Computed values

| Crystal | Symmetry | Method | Mean atomic volume [Å³/atom] | experiment |
|---|---|---|---|---|
| ScPdSn | P-62m | PET-OMAD-S (machine-learned potential) | 18.9 | - |
| Nb2Rh2InSb | I-42d | DFT-r2SCAN | 19.5 | - |
| hexagonal SnRh3 | No. 194 | DFT-r2SCAN | 15.1 | - |
| monoclinic V3TiC2AsP | No. 8 | DFT-PBEsol | 11.5 | - |
| stannite Cu2HgSiTe4 | I-42m | DFT-PBEsol | 27.4 | - |
| monoclinic PtNbS2Se2 | No. 6 | r²SCAN+D3(BJ) | 20.6 | - |
| rhombohedral AuSr2P | No. 160 | DFT-HSE06 | 32.5 | - |
| L10 IrTi | - | DFT-PBEsol | 14.6 | volume = 14.74 Å³/atom (diffraction) |